compound & space group & case & method & calculated smallest direct gap [eV] & experiment \\
\hline
ScCuOS & Pmm2 & - & optB88-vdW & 0.519 & - \\
rutile titania & P4$_2$/mnm & shear strain of +1.5% between the [100] and [001] directions & LDA & 1.772 & unstrained TiO2 (rutile, P42/mnm): smallest direct gap 3.2 eV \\
monoclinic titanium orthosilicate & C2 & (001) in-plane biaxial strain of -1% & PBEsol & 4.055 & - \\
orthorhombic BaCaZr$_2$O$_6$ & Cmmm & - & GW (G0W0@PBE) & 4.829 & - \\
LaTaO4 & Cmc21 & - & PBE & 3.384 & - \\
monoclinic MgCdZn$_2$O$_4$ & Pm & +2% [001] uniaxial strain & HSE06@PBE & 2.370 & - \\
WMoSe4 & P-6m2 & -1.2% biaxial strain in the (0001) plane & HSE06 & 2.029 & unstrained WMoSe4 (alloy, P63/mmc): smallest direct gap 1.6 eV (80 K, reflectance) \\
2H-tungsten telluride & - & (0001) in-plane biaxial strain of -3% & r2SCAN & 1.230 & - \\
HfGeTe4 & Cmc21 & +0.75% biaxial strain in the (010) plane & HSE06@PBE & 0.565 & - \\
Na2TaNbO6 & Amm2 & +2.4% uniaxial strain along [010], other dimensions held & HSE06@PBE & 4.535 & - \\
trigonal Al$_3$AsSb$_2$ & P3m1 & - & LDA & 0.317 & - \\
PbIn2O4 & Ama2 & - & r2SCAN & 2.945 & - \\